| crystal | symmetry | system | method | remark | result | measured |
|---|---|---|---|---|---|---|
| MoRu3V2 | P4/mmm | (110)-oriented surface, 8.2 Å film | r2SCAN | - | work function 4.67 eV | - |
| RhSn4 | Ccce | (110) surface, 11.1 Å film | r2SCAN | - | density of states within about 0.2 eV of the Fermi level 0.374 states/eV per atom | - |
| EuFSbZn | - | film with its surfaces parallel to the (100) planes, about 8 Å thick | PBEsol | - | ionization potential 2.91 eV | - |
| IrRh2Ta3 | P4/mmm | (101)-oriented surface, 5.5 Å film | HSE06 | - | work function 4.03 eV | - |
| ordered Hf2Sn0.5Ge0.5 | P4/mcc | neutral H interstitial defect, 24-atom cell | r2SCAN | - | density of states within about 0.4 eV of the Fermi level 0.382 states/eV per atom | - |
| ScHCl | R-3m | - | r2SCAN+D3(BJ) | - | volume 15.2 Å³ per atom | - |
| A15 Ta3Au | Pm-3n | Y substituting for Au, 1 in 8 | PBEsol | - | density of states within about 0.4 eV of the Fermi level 1.050 states/eV per atom | - |
| Hf2N4Zr | Cmcm | - | r2SCAN | - | lattice constant a 3.105 Å; lattice constant b 10.36 Å; lattice constant c 10.43 Å | - |
| AuCuHf8Ni6 | Cm | - | PBEsol | - | density of states within about 0.4 eV of the Fermi level 0.754 states/eV per atom; energy of mixing from Hf4Ni3Au and Hf4Ni3Cu in the Pm structure -0.798 meV/atom | - |
| ScNiSn | P-62m | - | MACE-MPA-0 (machine-learned potential) | - | volume 18.0 Å³ per atom | ScNiSn (Pnma): volume = 18.03 Å³/atom (diffraction) |
| Mg3Se2Te | Cc | (010) surface, 6.5 Å film | MGGAC | - | electron affinity 2.88 eV | - |
| CsYHgSe3 | Cmcm | - | vdW-DF2 | - | calculated smallest direct gap 1.593 eV | optical gap = 2.54 eV (orthorhombic, single crystal, (001) face) |
| Co2Si3V | R3m | Ni at the Co position (next to 7 Si and 1 V), 1 in 8 | HISS+SOC | - | density of states within about 0.4 eV of the Fermi level 0.212 states/eV per atom | - |
| Pb4SSeTe2 | C2/m | - | PET-MAD-S 1.6 (machine-learned potential) | - | bulk modulus 45 GPa | - |
| ordered In0.75Al0.25Sb | R3m | P at the Sb position (site 4 of 4), 1 in 16 | r2SCAN+D4 | - | substitution energy -0.08 eV | - |
| B2Ba2CdO6 | - | film with its surfaces parallel to the (100) planes, about 8 Å thick | PBEsol | - | lattice constant a 5.335 Å; lattice constant b 6.521 Å; mean distance to the nearest neighbour 1.707 Å; height between the outermost atoms 7.991 Å | - |
| AuSi2SrZn | I-4m2 | (100)-oriented surface, 4.3 Å film | r2SCAN+SOC | - | work function 3.54 eV | - |
| monoclinic yttrium oxide | - | Sc at the Y position (site 1 of 3), 1 in 18 | PBEsol | - | substitution energy 0.47 eV | - |
| ordered Cd0.6Zn0.4Te | Cm | - | r2SCAN+rVV10 | doubtful: it includes the strain energy of another functional's geometry | energy of formation -0.51 eV per atom | - |
| BeCdO2 | I-42d | (110)-oriented surface, 4.9 Å film | HSE06 | - | mean distance to the nearest neighbour 1.689 Å; distance between the film's outermost nuclei 3.729 Å; shortest distance between two atoms 1.530 Å | - |
| rhombohedral arsenic telluride | - | 2D form, 2 layers | r2SCAN+D3(BJ) | - | mean electron mass 0.07 electron masses | - |
| ReS3SeW | - | 2D form | optB88-vdW | doubtful: the cell and its end members may not have kept one structure | energy of mixing from WReS4 and WReSe4 as such sheets -9.393 meV/atom | - |
| Cs2MoOBr5 | I4mm | (100) surface, 15.0 Å film | PBEsol | - | ionization potential 5.33 eV | - |
| Pt3B | P2221 | neutral Pt vacancy (site 2 of 3), 32-atom cell | r2SCAN | - | largest shift of a host atom 0.107 Å | - |